1. hexagonal ordered W0.25Mo0.75C (P6_3/mmc): r2SCAN cell length a 5.833 Å, cell length c 5.704 Å, mass per unit volume 10.27 g cm⁻³, mean NN distance 2.203 Å, shortest W nearest-neighbour distance 2.200 Å, longest W bond length in the first coordination shell 2.200 Å
2. rhombohedral Zn4SnSe4Te (R3m): rev-vdW-DF2 cell length a 4.050 Å, cell length c 54.69 Å, mass per unit volume 5.281 g cm⁻³, mean NN distance 2.520 Å
3. monoclinic ordered In0.5Ga1.5O3 (Cm), at 9 gigapascals: PBEsol cell length a 11.04 Å, b lattice parameter 3.039 Å, cell length c 6.405 Å, mass per unit volume 6.721 g cm⁻³, mean NN distance 1.907 Å, shortest In nearest-neighbour distance 2.026 Å
4. TaNb3N4 (P-6m2), -0.75% uniaxial strain along [0001]: PBEsol cell length a 5.872 Å, cell length c 2.839 Å, mass per unit volume 10.10 g cm⁻³, mean NN distance 2.203 Å, shortest Nb nearest-neighbour distance 2.208 Å, longest Nb bond length in the first coordination shell 2.219 Å
5. ScTi3C4 (Cmmm), -3% biaxial strain in the (010) plane: PBEsol cell length a 6.001 Å, b lattice parameter 8.856 Å, cell length c 2.991 Å, mass per unit volume 4.943 g cm⁻³, mean NN distance 2.107 Å, shortest Sc nearest-neighbour distance 2.167 Å
6. löllingite (FeAs2): PBE cell length a 5.315 Å, b lattice parameter 6.002 Å, cell length c 2.891 Å, mass per unit volume 7.407 g cm⁻³, mean NN distance 2.365 Å [observed: a = 5.3, b = 5.984, c = 2.882 Å (diffraction, on the paper's own axes), density 7.4 g/cm³ (loellingite)]
7. trigonal HfZrSnSe6 (P3m1): r2SCAN+D3(BJ) cell length a 3.786 Å, cell length c 18.61 Å, mass per unit volume 6.198 g cm⁻³, mean NN distance 2.687 Å
8. trigonal SnSeTe (P3m1), +2% equibiaxial strain in (0001): PBE+D3(BJ) cell length a 4.202 Å, cell length c 5.353 Å, mass per unit volume 6.599 g cm⁻³, mean NN distance 2.915 Å, shortest Te nearest-neighbour distance 2.987 Å, longest Te bond length in the first coordination shell 3.183 Å
9. tetragonal Eu4In2C (I4_1/amd): PBE+U cell length a 5.208 Å, cell length c 31.14 Å
10. Cd3HgTe4 (R3m): PBE cell length a 4.689 Å, cell length c 45.88 Å, mass per unit volume 5.976 g cm⁻³, mean NN distance 2.869 Å
11. orthorhombic Cu3Al (Pmmn): PBEsol cell length a 4.181 Å, b lattice parameter 5.100 Å, cell length c 4.495 Å, mass per unit volume 7.540 g cm⁻³, mean NN distance 2.545 Å
12. PtNi3Si4 (Pm): PBE cell length a 5.279 Å, b lattice parameter 3.433 Å, cell length c 5.754 Å, mass per unit volume 7.700 g cm⁻³, mean NN distance 2.322 Å, lattice parameter β (conventional cell) 90.22 °
13. trigonal Hg3STe2 (P3m1), ε_[0001] = -0.75%, uniaxial: PBEsol cell length a 4.475 Å, cell length c 10.86 Å, mass per unit volume 7.837 g cm⁻³, mean NN distance 2.681 Å, shortest S nearest-neighbour distance 2.536 Å, longest S bond length in the first coordination shell 2.662 Å
14. wurtzite ZnS (P63mc): PBE cell length a 3.846 Å, cell length c 6.308 Å, mass per unit volume 4.005 g cm⁻³, mean NN distance 2.357 Å [observed: a = 3.823 Å (298 K, powder X-ray diffraction), density 4.09 g/cm³ (wurtzite 2H, X-ray density)]
15. orthorhombic HfZr2O6 (Immm): PBE cell length a 3.608 Å, b lattice parameter 5.103 Å, cell length c 10.82 Å, mass per unit volume 7.613 g cm⁻³, mean NN distance 2.202 Å
16. orthorhombic In3As2Sb (Imm2): PBEsol cell length a 4.412 Å, b lattice parameter 13.23 Å, cell length c 6.223 Å, mass per unit volume 5.635 g cm⁻³, mean NN distance 2.665 Å
17. tetragonal ordered Cd0.2Hg0.8S (I-4m2), ε_[110] = +1.5%, uniaxial: PBE cell length a 4.258 Å, cell length c 29.68 Å, mass per unit volume 6.637 g cm⁻³, mean NN distance 2.593 Å, shortest S nearest-neighbour distance 2.576 Å, longest S bond length in the first coordination shell 2.601 Å
18. cubic ZnSO4 (F-43m): PBE cell length a 7.876 Å, mass per unit volume 2.195 g cm⁻³, mean NN distance 1.555 Å [observed: ZnSO4 (zinkosite, Pnma): density 3.883 g/cm³ (298 K)]
19. rhombohedral ordered Hf0.25Ti0.75N (R-3m): PBEsol cell length a 3.036 Å, cell length c 29.59 Å, mass per unit volume 7.976 g cm⁻³, mean NN distance 2.133 Å
20. rhombohedral InLi3O2 (R-3m), at 7.5 gigapascals: PBEsol cell length a 5.853 Å, cell length c 8.095 Å, mass per unit volume 3.477 g cm⁻³, mean NN distance 1.830 Å, mean distance between the lithium site and the 2 closest atoms 1.732 Å
21. trigonal TiSnS4 (P-3m1), -1.6% equibiaxial strain in (0001): PBE+D3(BJ) cell length a 3.474 Å, cell length c 11.46 Å, mass per unit volume 4.085 g cm⁻³, mean NN distance 2.484 Å, shortest Ti nearest-neighbour distance 2.436 Å, longest Ti bond length in the first coordination shell 2.436 Å
22. Sr2SI2 (Ibam): PBE cell length a 8.267 Å, b lattice parameter 12.62 Å, cell length c 7.824 Å, mass per unit volume 3.751 g cm⁻³, mean NN distance 3.043 Å
23. orthorhombic BaMn2Nb2O9 (Cmc2_1): PBE+U cell length a 24.33 Å, b lattice parameter 5.695 Å, cell length c 5.597 Å
24. orthorhombic Sr4Y2Ni2O9 (Fmmm): PBE+U cell length a 8.556 Å, b lattice parameter 8.694 Å, cell length c 15.38 Å
25. hexagonal AlBNAs (P-6m2): PBE+D3(BJ) cell length a 3.253 Å, cell length c 6.509 Å, mass per unit volume 3.527 g cm⁻³, mean NN distance 1.878 Å
26. monoclinic TaW2Mo2 (C2/m): r2SCAN cell length a 13.15 Å, b lattice parameter 4.493 Å, cell length c 2.771 Å, mass per unit volume 15.18 g cm⁻³, mean NN distance 2.735 Å, lattice parameter β (conventional cell) 98.20 °
27. monoclinic ScGa3Al2N6 (Cm), ε_[100] = -0.75%, uniaxial: PBE cell length a 11.72 Å, b lattice parameter 3.239 Å, cell length c 7.700 Å, mass per unit volume 4.598 g cm⁻³, mean NN distance 1.937 Å, shortest Ga nearest-neighbour distance 1.950 Å
28. L12 Ni3Fe (Pm-3m), at 2.5 gigapascals: PBEsol cell length a 3.474 Å, mass per unit volume 9.185 g cm⁻³, mean NN distance 2.457 Å, shortest Ni nearest-neighbour distance 2.457 Å, longest Ni bond length in the first coordination shell 2.457 Å, dilatation ΔV/V -1.082 % [observed: Ni3Fe (cP4, Pm-3m) at ambient pressure: a = 3.55 Å]
29. trigonal ordered W0.5Mo0.5Al5 (P312), +2% equibiaxial strain in (0001): PBEsol cell length a 4.980 Å, cell length c 8.761 Å, mass per unit volume 4.851 g cm⁻³, mean NN distance 2.742 Å, shortest W nearest-neighbour distance 2.741 Å, longest W bond length in the first coordination shell 2.875 Å
30. Ba2ZrHfO6 (P4/mmm), started as P4/mmm: PBE cell length a 4.218 Å, cell length c 8.439 Å, mass per unit volume 7.082 g cm⁻³, mean NN distance 2.278 Å, shortest Zr–X distance (X any atom) 2.109 Å
31. RuFeCl6, 2D form: PBEsol cell length a 6.004 Å, mean NN distance 2.329 Å, thickness d from the bottommost to the topmost atom 2.650 Å
32. Ga5AlAs6 (Cm), +1.5% biaxial strain in the (001) plane: PBE cell length a 7.162 Å, b lattice parameter 12.41 Å, cell length c 7.025 Å, mass per unit volume 4.667 g cm⁻³, mean NN distance 2.496 Å, shortest Al nearest-neighbour distance 2.485 Å